At the SOGGA11 level, Mn9SiGe2 (#164) shows an average volume per atom of 12.6 Å³ per atom.

At the r2SCAN+D3(BJ) level, In2Ga2S3Se (Cm) shows an average volume per atom of 24.7 Å³ per atom.

At the r²SCAN level, Al3InSb4 (#160) shows an average volume per atom of 30.9 Å³ per atom.

At the WC level, Li4Si2TeSe4S (#8) shows an average volume per atom of 23.4 Å³ per atom.

According to GGA-PBEsol, CePt4In (F-43m) has an average volume per atom of 18.0 Å³ per atom.

At the GGA-PBEsol level, Nb3Ta8 (#12) shows an average volume per atom of 17.6 Å³ per atom.

According to r²SCAN, iron monoxide (#225) has an average volume per atom of 9.7 Å³ per atom. Experiment gives it a volume of 10.12 Å³/atom (298 K, diffraction).

According to r2SCAN+D3(BJ), Al2S2Te (#12) has an average volume per atom of 23.7 Å³ per atom.

At the PET-OMat-S (machine-learned potential) level, CuNi (#51) shows an average volume per atom of 11.2 Å³ per atom.

According to GGA-PBEsol, Pt2Te3Se (#26) has an average volume per atom of 23.3 Å³ per atom.

At the r²SCAN level, Co8CN3 (#12) shows an average volume per atom of 9.0 Å³ per atom.

At the r²SCAN level, MgIrZn2 (I-4m2) shows an average volume per atom of 14.4 Å³ per atom.

At the MACE-MPA-0+D3(BJ) (machine-learned potential) level, Pb3TiCa2O10 (#2) shows an average volume per atom of 13.9 Å³ per atom.

According to r²SCAN, In2Hf5 (#12) has an average volume per atom of 22.0 Å³ per atom.

According to r²SCAN, TiZrSi2O8 (#119) has an average volume per atom of 10.4 Å³ per atom.

According to DFT-LDA, β-zinc pyrovanadate (#12) has an average volume per atom of 11.6 Å³ per atom. Experimentally, Zn2V2O7 (C2/m) has a volume of 12.71 Å³/atom (diffraction).

According to GGA-PBEsol, VTi4Ge3 (#140) has an average volume per atom of 15.0 Å³ per atom.

According to r²SCAN, Au3Cu2Ge (P4/mmm) has an average volume per atom of 15.7 Å³ per atom.

At the HSE level, La4AlSbSeS (P-1) shows an average volume per atom of 30.3 Å³ per atom.

At the MACE-MPA-0 (machine-learned potential) level, Mg2Ba3 (#123) shows an average volume per atom of 45.0 Å³ per atom.

According to r²SCAN, ZnCdSeTe (#9) has an average volume per atom of 28.5 Å³ per atom.

According to GGA-PBEsol, LaK3F6 (#12) has an average volume per atom of 20.3 Å³ per atom.

According to HSE06+D3(BJ), NbTeSe (#8) (remark: doubtful: this method may have relaxed the cell to another structure than the given one) has an average volume per atom of 22.6 Å³ per atom.

At the r²SCAN level, Al6Ti4WMo (#8) shows an average volume per atom of 15.6 Å³ per atom.